Simulation summary

Mo6IrAu (Pm-3) (+2% biaxial strain in the (110) plane) was studied in PET-OMAD-S (machine-learned potential), where its volume per atom equals 15.6 Å³/atom.

Within PBEsol, BrCl₂Na₃ (P6̄m2, No. 187) (-1.5% biaxial strain in the (0001) plane) is found to have a volume per atom of 23.0 Å³/atom.

CdS₃Zn₂ (Cmc2₁, No. 36) was studied in HSE06@PBE, where its calculated band gap equals 2.84 eV.

MgO₄Zn₃ (I4̄2m, No. 121) (+2.4% biaxial strain in the (001) plane) was studied in AM05, where its volume per atom equals 12.0 Å³/atom.

BNi₆Sn₂ (P6̄2m, No. 189) was studied in PBE, where its enthalpy of formation equals -0.16 eV/atom.

Within LDA, Ga₃Hf₃Ti₂ (P6₃/mcm, No. 193) (-1.2% biaxial strain in the (0001) plane) (remark: doubtful: the average over energy may be far from the value at the Fermi level itself, and can even change the other way) is found to have a N(E) within ~0.4 eV of EF of 0.857 states/eV per atom.

Experimentally, Se2W (P63/mmc) has a volume of 20.15 Å³/atom (diffraction). Within GFN1-xTB (tight binding), 2H-Se₂W is found to have a volume per atom of 18.9 Å³/atom.

Within PBE, ReRh (P4/mmm) (+2% uniaxial strain along [110], other dimensions held) is found to have a mean distance to the closest neighbouring atom of 2.722 Å, a shortest center-to-vertex distance in the Re coordination polyhedron of 2.722 Å and a maximum first-shell Re–neighbour separation r_max of 2.774 Å.

Experiment gives unstrained Se2Sn (CdI2 type (C6), P-3m1) a smallest direct gap of 1.62 eV (direct transition, optical absorption). 1T-Se₂Sn (P3̄m1, No. 164) (-1.5% uniaxial strain along [1-100]) was studied in HSE06@PBE, where its calculated Eg (direct) equals 1.617 eV.

In the lab, unstrained ZnS (P63mc) shows a volume of 19.81 Å³/atom (diffraction). Within PET-OMAD-S (machine-learned potential), wurtzite ZnS (P63mc) (-3.6% uniaxial strain along [11-20]) is found to have a volume per atom of 18.9 Å³/atom.

Within rVV10, MoPtS₄ (P6̄m2, No. 187) (on the lattice of MoPtSe4) is found to have a N(E) within ~0.2 eV of EF of 0.493 states/eV per atom.

Within PBEsol, La₂NiP₂Se (P6̄m2, No. 187) is found to have a volume per atom of 29.5 Å³/atom.

Within HSE06@PBE, Ge2Bi2Te5 (Cm) is found to have a calculated Eg (direct) of 0.508 eV.

CCdSSi (P3m1, No. 156) was studied in PBEsol, where its enthalpy of formation equals 0.05 eV/atom.

FeNi (Pm3̄m, No. 221) was studied in LDA (remark: doubtful), where its mean Fermi speed equals 2.280 10⁵ m/s.

Within PBE, As₂CoMnSb₂ (Pm, No. 6) (at 12 GPa) is found to have a N(E) within ~0.2 eV of EF of 0.555 states/eV per atom, a spin polarisation near the Fermi level of -52.52 % and a largest local spin magnetic moment μ_spin of 0.798 Bohr magnetons.

A two-dimensional (2D) nanosheet of GaSeTeTl was studied in HSE06@PBE, where its calculated band gap equals 1.94 eV.

Experimentally, Sb (R-3m) at ambient pressure has a volume of 30.14 Å³/atom (diffraction). Within PET-OMat-S (machine-learned potential), gray antimony (Sb) (at 3 GPa) is found to have a volume per atom of 29.9 Å³/atom.

Within PBE, Pb₄S₅Sn (I4/mmm, No. 139) (at 2 GPa) (remark: doubtful: the gap is so narrow that the bands may be crossed or inverted) is found to have a calculated Eg (direct) of 0.040 eV.

Within SCAN, WMoS4 (P-6m2) is found to have an electron effective mass of 0.64 m0.

HfNbSi₄Ti₂ (Pmmm, No. 47) (+0.75% biaxial strain in the (100) plane) was studied in PBEsol, where its volume per atom equals 15.4 Å³/atom.

Se₅Te₄ (P1, No. 1) was studied in PBEsol, where its a-axis length equals 6.880 Å, its b-axis lattice constant equals 6.882 Å, its length of lattice vector c equals 6.884 Å, its mass density equals 6.057 g cm⁻³, its mean distance to the closest neighbouring atom equals 2.606 Å and its shortest center-to-vertex distance in the Te coordination polyhedron equals 2.658 Å.

Mn5S4Se (R3m) (on the lattice of Cd5S4Se) was studied in LAK, where its calculated band gap equals 1.29 eV.

HfZr2O6 (Immm) was studied in PBE, where its enthalpy of formation equals -3.42 eV/atom.